| crystal | space group | case | experiment | method | remark | computed electronic band gap [eV] |
|---|---|---|---|---|---|---|
| Sn4SiC3 | Pmm2 | at 1 GPa | - | DFT (LDA) | - | 0.0 |
| marcasite FeS2 | Pnnm | - | - | GW (G0W0 from PBE) | - | 0.7 |
| Co$_{2}$Au$_{3}$In$_{3}$ | P3m1, #156 | ε_[0001] = -3%, uniaxial | - | rVV10 | - | 0.0 |
| cubic perovskite PbMoO$_{3}$ | Pm$\bar{3}$m, #221 | - | - | DFT-PBE | - | 0.0 |
| NaCl-type YbSe | - | under biaxial strain of +3% in the (001) plane | unstrained YbSe (Fm-3m): band gap 1.35 eV (lower end of a quoted experimental range) | DFT-HSE06 | 4f levels left out | 2.7 |
| AsSbSe$_{2}$Te | - | two-dimensional crystal | - | DFT-HSE06 | - | 1.2 |
| NbAg | Cmme, #67 | - | - | DFT-PBEsol | - | 0.0 |
| CsRbSnI$_{6}$ | P4/nmm, #129 | - | - | DFT-PBE | - | 0.0 |
| α-MoO$_{3}$ | - | ε_[100] = -1%, uniaxial | unstrained MoO3 (Pnma): band gap 2.9 eV | HSE06@PBE | - | 3.4 |
| SnBrI | - | two-dimensional crystal, fixed PbBrI cell | - | PW91 | - | 2.1 |
| LaCuAsCl | R3m | on the lattice of LaCuPCl | - | PBEsol0 | - | 3.3 |
| NbWP₂Br₂ | P-6m2, no. 187 | - | - | DFT (LDA) | - | 0.0 |